First-principles data

Ga4N3As (space group P3m1), -3% uniaxial strain along [1-100] / DFT-PBEsol (remark: without LO-TO splitting) / highest zone-center phonon 630 cm-1
Y3ZrO (space group Pm-3m) / OFR2 / volume 22.2 Å³/atom
Ta4NbW5 (space group P4/mmm) / r2SCAN+SOC / formation energy -0.08 eV/atom
Sn8PbSi (space group No. 82), at the lattice parameters of Sn8GeSi / DFT (r2SCAN) / mean distance to the nearest neighbour 2.690 Å / mean distance from the Pb site to its 4 nearest neighbours 2.841 Å
Ba2TlO3Br (space group No. 129) / hybrid DFT (HSE06) / calculated smallest direct gap 2.182 eV / hole mass (harmonic mean over directions) 0.691 m_e
RuO2 (ruthenium dioxide) (space group No. 136), +3% (110) biaxial strain / DFT-PBEsol / volume 10.8 Å³/atom [lab value: unstrained RuO2 (P42/mnm): volume 10.45 Å³/atom (diffraction)]
ZrTiZn (space group No. 107) / DFT (LDA) / density of states within about 0.2 eV of the Fermi level 1.160 states/eV per atom / mean Fermi velocity 2.803 10⁵ m/s
Ta3PdZn2 (space group P4/mmm) / PBEsol+DMFT / largest lasting moment of a d shell in the paramagnet 0.016 μB / largest instantaneous moment of a d shell 0.849 μB / mass enhancement of the quasiparticles 1.007
KRb2InCl6 (space group No. 148) / DFT-PBEsol / formation energy -1.72 eV/atom
La2ScZrP4 (space group No. 10) / PET-OMAD-S (machine-learned potential) / bulk modulus 91 GPa
RbNaZn2P2 (space group No. 164) / vdW-DF (remark: doubtful: it includes the strain energy of another functional's geometry) / formation energy -0.51 eV/atom
SrAgZnGe2 (space group No. 119) / DFT-PBEsol / lowest optical phonon at the zone centre (negative if imaginary) 47.42 cm⁻¹